Computed values

Formula & Space group & System & Method & Refractive index at 589 nm with excitons & experiment \\
\hline
LiNbO3-type zinc metastannate & R3c, #161 & +2.25% uniaxial deformation along [0001] & HSE06+BSE & 2.113 & - \\
LiNbO3-type ZnGeO3 & R3c & +3.6% shear strain between [1-100] and [11-20] & HSE06+BSE & 2.079 & - \\
tetragonal HfZrGe$_{2}$O$_{8}$ & I$\bar{4}$m2, #119 & +3% equibiaxial strain in (100), other strain components zero & HSE06+BSE & 2.109 & - \\
BiInO3 & Pna21 & +2.4% biaxial strain in the (001) plane & HSE06+BSE & 2.580 & - \\
tetragonal Mg$_{5}$ZnO$_{6}$ & P4/mmm, #123 & (001) in-plane biaxial strain of +2% & HSE06+BSE & 1.877 & - \\
tetragonal SrNbNO$_{2}$ & I4cm, #108 & - & HSE06+BSE & 2.382 & - \\
LaScO3 & P21/m & - & G0W0+BSE & 2.067 & LaScO3 (Pnma): refractive index 2.15 (film, ellipsometry at 400 nm) \\
rhombohedral Sc$_{2}$ZnGeO$_{6}$ & R3, #146 & strained +3.6% in shear between [11$\bar{2}$0] and [1$\bar{1}$00] & HSE06+BSE & 2.130 & - \\
trigonal LaPbSbO$_{6}$ & P312, #149 & - & HSE06+BSE & 2.097 & - \\
YScGe2O7 & C2 & - & HSE06+BSE & 1.968 & - \\
monoclinic HfO2 & P21/c & - & HSE06+BSE & 2.224 & HfO2 (monoclinic, P21/c): refractive index 2.01 (film, at 550 nm, spectroscopic ellipsometry) \\
trigonal tin dioxide & P3$_{2}$21, #154 & - & HSE06+BSE & 2.174 & SnO2 (P42/mnm): refractive index 2 (at 589 nm) \\
trigonal TiAs$_{2}$O$_{6}$Br$_{2}$ & P$\bar{3}$, #147 & - & G0W0+BSE & 2.109 & - \\
wurtsalt ZnZrN2 & P3m1 & +3% biaxial strain in the (0001) plane & HSE06+BSE & 3.093 & - \\
AlN & P42/mnm & at 3 GPa & HSE06+BSE & 2.137 & AlN (P63mc) at ambient pressure: refractive index 2.11 (at 1550 nm, 300 K) \\
trigonal Ca$_{2}$CdO$_{3}$ & P$\bar{3}$m1, #164 & - & HSE06+BSE & 2.133 & - \\